Simulation summary

LDA predicts that hexagonal LiIO3 (space group P6_3) (ε_[0001] = +2%, uniaxial) has a calculated minimum direct energy gap of 2.960 eV.
HSE06@PBE predicts that hexagonal K3Sb (space group P6_3/mmc) (under biaxial strain of +2% in the (0001) plane) has a calculated minimum direct energy gap of 0.909 eV. In the lab, K3Sb (hexagonal, Na3As type, P63/mmc) shows a band gap of 1.1 eV (n-type).
PBE0 gives tetragonal ScPO4 (space group I-4) a calculated minimum direct energy gap of 7.492 eV.
PBE+D2 predicts that cubic Sr2InVO6 (space group Fm-3m) has a calculated minimum direct energy gap of 1.739 eV.
r²SCAN+SOC gives rock-salt ScN (space group Fm-3m) (keeping the HfN lattice) a calculated minimum direct energy gap of 1.288 eV. Experimentally, unstrained ScN (rock-salt, Fm-3m) has a smallest direct gap of 2.1 eV.
HSE06@PBE predicts that orthorhombic Pb2ZrSnO6 (space group Pmm2) (ε_[100] = -0.75%, uniaxial) has a calculated minimum direct energy gap of 3.941 eV.
LAK predicts that cubic BaSnO3 (space group Pm-3m) has a calculated minimum direct energy gap of 2.507 eV. In experiments on it, the smallest direct gap is 3.57 eV (cubic perovskite, single crystal, 300 K, STEM-EELS).
HSE06@PBE gives trigonal In8Te3Se3S2 (space group P3m1) a calculated minimum direct energy gap of 0.599 eV.